Crystal, Space group, Case, Theory, Result, expt.
FeB, "Pnma, orthorhombic", uniaxial [100] strain of -3%, CHGNet 0.3.0 (machine-learned potential), volume 7.9 Å3/atom, "unstrained FeB (Pnma): volume = 8.23 Å³/atom (300 K, diffraction)"
ZrSi5N8, "I-4, tetragonal", -, PBEsol, volume 10.5 Å3/atom, -
CdB4Ge, "Pmmm, orthorhombic", lattice fixed to that of CdB4Si, PBEsol, computed energy band gap 0.00 eV, -
TaVSe5, "Pmm2, orthorhombic", -, PBE, ρ 4.307 g/cm^3; ⟨d_NN⟩ 2.342 angstrom; a-axis lattice constant 4.541 angstrom; length of lattice vector b 15.20 angstrom; lattice constant c 7.004 angstrom; mean distance between the Se site and its first-shell neighbors 2.451 angstrom, -
HfAuGe, "I4/mmm, tetragonal", -, PET-MAD-S 1.6 (machine-learned potential), Voigt–Reuss–Hill shear modulus 45.54 GPa; Hill Young's modulus E_H 123.7 GPa; single-crystal elastic constant C11 206.2 GPa; single-crystal elastic constant C12 149.5 GPa; single-crystal elastic constant C13 95.94 GPa; single-crystal elastic constant C33 215.7 GPa, -
GaAlPAs, "P3m1, trigonal", -0.5% isotropic strain within the (0001) plane, PBEsol, average electron effective mass 0.31 m₀, -
Zr5Sn3Se, "P6_3/mcm, hexagonal", +0.8% isotropic strain within the (0001) plane, PBEsol, strain component in the direction normal to (0001) -0.467 %, -
ordered In0.25Al0.75N, "P3m1, trigonal", at 6 gigapascals, PBEsol, computed energy band gap 1.46 eV, -
MnPtGe, "P4_2/mmc, tetragonal", -, MACE-MPA-0 (machine-learned potential), E_form -0.28 eV per atom, -
La2Ag4MgTl, "P4/mmm, tetragonal", -, PET-MAD-S 1.6 (machine-learned potential), bulk modulus 57 GPa, -
MgCo3Al8O16, P-4m2, -, PBE+U, a-axis lattice constant 5.782 angstrom; lattice constant c 8.175 angstrom, -
cubic Laves phase YAl2, -, "under biaxial strain of +1% in the (001) plane, other dimensions fixed", PBE, ⟨d_NN⟩ 2.955 angstrom; d_min(Al–first shell) 2.798 angstrom; longest Al–neighbour distance in the first coordination sphere 2.812 angstrom, -